Computed values

AlCuTi2 (P4/mmm), Al-site Pb, x_Pb = 25% by LAK => average DOS within approximately ±0.4 eV of the Fermi level 0.964 states/eV per atom
(010) InCuSSe surface (Cc), 8.1 Å thin film by MACE-MPA-0+D3(BJ) (machine-learned potential) => surface energy γ 0.6 J m⁻²
W2S3Se (Cm), sheet, 2 layers by PBE => computed band gap 1.1 eV
(100) sodium aurate surface (C2/m), 6.0 Å thin film by PBE => EA 4.6 eV
TiWMoNi (F-43m), (110) surface, 8.7 Å film by PBE => average nearest-neighbor distance ⟨d_NN⟩ 2.587 Å, film thickness measured between the outermost atomic centers 6.562 Å, shortest interatomic distance 2.526 Å
ZrHfSe4 (P-3m1), Se-site S (site 4 of 4), 1 out of 24 by PBE+D3(BJ) => computed energy of the lowest unoccupied state relative to the highest occupied state 0.128 eV
Zn3Mg2S4Se (Cm), neutral Mg vacancy (next to 4 S), calculated in a cell of 30 atoms by r2SCAN+D4 (remark: doubtful: the moment doesn't fit the electron count, so bands are partly filled on this k-mesh) => total magnetic moment per cell 1.752 Bohr magnetons, largest atomic spin magnetic moment 0.234 Bohr magnetons
InBiSe3, neutral Se vacancy (next to 1 Bi and 2 In) in a sheet, calculated in a cell of 20 atoms by PBE => thickness t measured between outermost atomic centres 6.841 Å, average nearest-neighbor outward relaxation at the defect site 0.164 Å, largest host-atom relaxation distance 0.293 Å
(110) ZB gallium arsenide surface, 18.3 Å thin film by HSE06@PBE => E_vac − E_VBM 5.2 eV [experimental value: ionisation energy = 5.5 eV (zinc blende, single crystal, (110) face, cleaved in UHV)]
(11-20) Al2PSb surface (R3m), 12.4 Å thin film by LAK (remark: doubtful: it includes the strain energy of another functional's geometry) => surface energy γ 0.6 J m⁻²
(110) zircon-type yttrium arsenate surface (I41/amd), 5.0 Å thin film by HSE06@PBE => computed band gap 5.5 eV
Sn4S5Se3 (P3m1) by optB88-vdW => computed width of the largest electronic gap close to E_F 0.234 eV, computed energy of the lowest unoccupied state relative to the highest occupied state 0.234 eV [experimental value: SnS1.25Se0.75 (alloy, P-3m1): optical gap = 1.71 eV (300 K, piezoreflectance)]